DFT-PBE gives Ta3 V8 W1 (R3m) an energy of formation of -0.11 eV/atom.

SevenNet-0+D3(BJ) (machine-learned potential) predicts that ordered In0.5Ga0.5S (P-6m2) (remark: without LO-TO splitting) has a top optical phonon of 320 cm-1.

DFT (r2SCAN) predicts that wurtzite MgTe (P63mc) (+2% biaxial strain in the (0001) plane, other dimensions held) has an energy relative to the unstrained cell of 6.572 meV/atom and a mean in-plane stress, positive in tension of 1.619 GPa.

MACE-MPA-0 (machine-learned potential) gives Cd1 O7 Zn6 (Imm2) (remark: without LO-TO splitting) a top optical phonon of 514 cm-1.

DFT-PBE gives Ga6 Li1 Pd1 (P4/mmm) a density of 5.845 g/cm³, a mean distance to the nearest neighbour of 2.630 Å, a lattice constant a of 4.085 Å, a lattice constant c of 9.054 Å and a mean distance from the Li site to its 16 nearest neighbours of 3.351 Å.

PBE+D3(BJ) gives PbCdSe2 (P-6m2) an energy of formation of -0.26 eV/atom.

MACE-MPA-0 (machine-learned potential) gives Hf1 O4 S4 W3 (Cmmm) (remark: doubtful: it relaxed to a cell whose proportions differ from the given one's by over 8%; without LO-TO splitting) a top optical phonon of 425 cm-1.

DFT-PBE gives Cd3 Hg1 S3 Se1 (P3m1) (constrained to the HgZn3S3Se lattice) a lowest optical phonon at the zone centre (negative if imaginary) of -27.60 cm⁻¹.

DFT-PBEsol predicts that ordered SnS1.5Se0.5 (Ima2) ((001) biaxial strain, ε = -1%) has a longest distance from Sn to its first shell of neighbours of 2.682 Å and a strain normal to the (001) plane of 0.543 %.

DFT-PBEsol predicts that Hf1 N3 Zr2 (Cm) (+1.2% strain applied along the [001] axis) has a volume of 11.7 Å³/atom.

Experiment gives unstrained WSe2 (P63/mmc) a smallest direct gap of 1.62 eV (300 K, piezoreflectance). DFT (r2SCAN) predicts that 2H-tungsten diselenide (P63/mmc) (+1.6% strain applied along the [1-100] axis) has a calculated smallest direct gap of 1.601 eV.

AM05 predicts that ordered Cd0.5Zn0.5F2 (Cmmm) has a volume of 13.2 Å³/atom.

WC gives NbReSi (P-62m) a density of states within about 0.2 eV of the Fermi level of 0.699 states/eV per atom.

DFT-PBE predicts that Fe1 In3 Y10 (P63/mmc) has an energy of formation of -0.29 eV/atom.

DFT-PBE predicts that Ba1 Cu1 O3 Sr1 (Imm2) ((001) biaxial strain, ε = -1%) has a calculated band gap of 0.00 eV.

rVV10 predicts that MgGe2ZrO5 (P3m1) (-0.75% biaxial strain in the (0001) plane) (remark: without LO-TO splitting) has a top optical phonon of 698 cm-1.